First-principles data

- InSnBi [Pnma], +0.5% biaxial strain in the (010) plane: revTPSS density of states within about 0.4 eV of the Fermi level 0.539 states/eV per atom
- NaHTe [P4/nmm]: HSE06+D3 computed band gap 2.90 eV
- C16H15 [P-1], at 0.5 GPa: r²SCAN+D3(BJ) lattice constant a 8.126 Å, lattice constant b 8.228 Å, lattice constant c 8.816 Å, density 1.338 g/cm³, mean distance to the nearest neighbour 1.158 Å, shortest distance from C to its first shell of neighbours 1.083 Å [measured: C16H15 (P-1): a = 8.157, b = 8.816, c = 9.173 Å (single crystal, 100 K, single-crystal X-ray diffraction, on the paper's own axes)]
- LuCuO2 [R-3m], -1.6% uniaxial strain along [1-100]: HSE06 hybrid DFT computed band gap 3.82 eV